Simulation summary

Compound & Space group & Case & Functional & Remark & Total magnetic moment per atom [μ_B/atom] & experimental value \\
\hline
Co & Fm-3m & - & PBEsol & - & 1.58 & saturation moment per atom = 1.8 μB (fcc) \\
V$_{2}$NiGaN & P4/mmm, No. 123 & keeping the Mn$_{2}$NiGaN lattice & BLYP & - & 0.00 & - \\
CoF$_{2}$ & P4$_{2}$/mnm, No. 136 & - & PBE & - & 0.00 & - \\
W2V2Se7Te & P3m1 & - & PBE+D3(BJ) & - & 0.14 & - \\
FeAu3 & Pm-3m & - & PBEsol & not the ground state & 0.76 & FeAu3 (alloy, Fm-3m): saturation moment per atom = 0.725 μB \\
H$_{2}$MnO$_{2}$ & C2/m, No. 12 & - & LAK & - & 0.00 & - \\
CrWN$_{2}$ & P-6m2, No. 187 & under biaxial strain of -1.5% in the (0001) plane & revPBE & - & 0.21 & - \\
RuBiFe$_{2}$O$_{6}$ & R3, No. 146 & at a pressure of 3 GPa & PBE & - & 0.10 & - \\